Q: What does PBEsol0 give for Li2NaTaS4 [P-42m] (+3% biaxial strain in the (001) plane)?
A: The calculated E_g^dir is 5.036 eV.

Q: What does HSE06 give for ordered AgTe0.25S1.75 [P1, No. 1] ((001) biaxial strain, ε = +3.6%)?
A: The calculated E_g^dir is 2.355 eV.

Q: What does MN12-SX give for RbPN2 [Fd-3m, No. 227]?
A: The calculated E_g^dir is 4.580 eV.

Task: estimate the evGW0@r²SCAN result for Au3PSe4 [Pmn2_1, No. 31].
Answer: calculated E_g^dir 1.131 eV

Task: estimate the HSE06 result for Au3VTe4 [P-43m, No. 215] (in the Ag3VTe4 lattice).
Answer: calculated E_g^dir 1.254 eV

Experiment gives CuAlTe2 (I-42d) a band gap of 2.06 eV (approximate).
Q: What does TM give for CuAlTe2 [I-42d]?
A: The calculated E_g^dir is 1.424 eV.

Q: What does HSE06 give for KLi2As [R-3m, No. 166]?
A: The calculated E_g^dir is 1.080 eV and the hole effective mass m_h* harmonically averaged over directions is 0.385 m_0.

In the lab, Ga0.75Al0.25N (alloy, P63mc) shows a band gap of 3.95 eV (film, 106 nm, 300 K, spectroscopic ellipsometry).
Q: What does HSE03 give for ordered Ga0.75Al0.25N [R-3m, No. 166]?
A: The calculated E_g^dir is 2.750 eV.

Q: What does HSE06 give for SrAl2Si2O8 [P-3, No. 147]?
A: The calculated E_g^dir is 6.838 eV.

Task: estimate the DD-PBE0 result for H5NCl2 [Imm2, No. 44].
Answer: calculated E_g^dir 9.070 eV

Q: What does optB88-vdW give for Cs2SnHgBr6 [R-3, No. 148] ((0001) biaxial strain, ε = +3.6%)?
A: The calculated E_g^dir is 1.135 eV.

In experiments on LuVO4 (I41/amd), the band gap is 3.8 eV (single crystal).
Q: What does HSE06 give for LuVO4 [P2/c, No. 13]?
A: The calculated E_g^dir is 3.540 eV.